First-principles data

| Formula | Symmetry | Case | Theory | Remark | Result | measured |
|---|---|---|---|---|---|---|
| K1 La1 O6 Sn2 | Imm2 | - | PBEsol | - | electron band mass 0.41 m0 | - |
| Y3CuAl5 | P-62m | - | HSE06 | - | N(E) within ~0.2 eV of E_F 0.348 states/eV per atom | - |
| Ba3 Lu2 O7 | I4/mmm | under an applied pressure of 3 GPa | r²SCAN | - | volume per atom 16.2 A^3/atom | - |
| Hf2 Pt1 Ta3 | R3̄m | - | mBEEF | - | ΔE_f -0.42 eV atom⁻¹ | - |
| C1 Hf1 N2 Zr3 | Imm2 | cell parameters taken from HfNb₃CN₂ | mTASK | - | N(E) within ~0.2 eV of E_F 0.545 states/eV per atom | - |
| ordered Zn₀.₅Hg₀.₅Se | Cm | uniaxially strained by -1% along [001] | Stillinger-Weber (force field) | without LO-TO splitting | highest phonon wavenumber at q = 0 (without LO–TO splitting) 315 1/cm | - |
| LaYCu4 | F-43m | - | PBEsol | - | bulk modulus K 89 GPa | - |
| MoAg2Cu | I4/mmm | - | HSE06 | - | ΔE_f 0.81 eV atom⁻¹ | - |
| Pd (palladium) | - | +3.6% strain along [110], no Poisson relaxation | PBEsol | - | calculated E_gap 0.00 eV | unstrained Pd (Fm-3m): band gap 0 eV (a metal, no gap) |
| Ca2 Dy1 O3 | P3̄m1 | - | PBEsol | - | density 5.930 g/cm3; mean nearest-neighbour (NN) spacing 2.378 Å; cell length a 3.357 Å; lattice parameter c 8.337 Å; average distance from the Dy site to its 6 nearest neighbors 2.385 Å | - |
| BaSrMo2O8 | I-4m2 | - | LDA+U | - | static dielectric constant ε_0 7.4 | BaSrMo2O8 (alloy, I41/a): static permittivity 10.58 (95% dense, 295 K, dielectric measurement at 5 MHz) |
| CaGaInS4 | P4/nbm | - | r²SCAN | - | directionally averaged hole effective mass (harmonic mean) 0.830 m0 | - |
| Au1 Ir1 O2 | P6₃/mmc | - | HSE12s | - | calculated lowest direct band-gap energy E_dir 2.996 eV | - |
| C1 Zr3 | Immm | - | PBEsol | - | ΔE_f -0.44 eV atom⁻¹ | - |
| SrGaN | P4/nmm | -3% uniaxial strain along [100] | MACE-MPA-0 (machine-learned potential) | - | strain energy 4.177 meV per atom; σ (uniaxial, tension positive) -2.330 GPa | - |
| Pd1 Sb2 Sn1 | Cmmm | - | optB88-vdW | - | volume per atom 25.5 A^3/atom | - |
| ordered Mg₀.₈Zn₀.₂O | R3̄m | under an applied pressure of 12 GPa | r²SCAN | - | volume per atom 8.8 A^3/atom | - |
| Cs1 Hg1 I6 In1 | P312 | - | PBEsol | - | volume per atom 47.6 A^3/atom | - |
| Fr5CuO2Te | P4/mmm | -3% biaxial strain in the (110) plane, other dimensions held | HSE06 | without LO-TO splitting | highest phonon wavenumber at q = 0 (without LO–TO splitting) 625 1/cm | - |
| KAg2Sb | Fm-3m | - | PET-OMat-S (machine-learned potential) | without LO-TO splitting | highest phonon wavenumber at q = 0 (without LO–TO splitting) 169 1/cm | - |
| Al2 Cd3 Ga1 Ir6 | Cmmm | - | PBEsol | - | N(E) within ~0.4 eV of E_F 0.459 states/eV per atom; Voigt–Reuss–Hill shear modulus 83.07 GPa; VRH Young's modulus 220.1 GPa; ω_max(Γ) of the simulation cell 350.4 1/cm; Ir₂CdAl–Ir₂CdGa mixing energy (P4/mmm endmembers as reference) 0.490 meV per atom; isotropic Poisson ratio (VRH) 0.325 | - |
| Cd3 Se5 Sn3 Te1 | P3m1 | - | r²SCAN | - | density 4.973 g/cm3; mean nearest-neighbour (NN) spacing 2.746 Å; cell length a 4.301 Å; lattice parameter c 25.34 Å; average distance from the Sn site to its 4 nearest neighbors 2.996 Å | - |
| TiGe | Pnma | - | HSE06 | - | N(E) within ~0.2 eV of E_F 0.199 states/eV per atom | - |
| YInO3 | Pnma | -0.8% biaxial strain in the (010) plane | r²SCAN | - | lowest zone-center optical phonon frequency (negative if imaginary) 61.01 1/cm; orientationally averaged electronic relative permittivity ε_r,∞ 4.205; static refractive index n(0) averaged over directions 2.051 | - |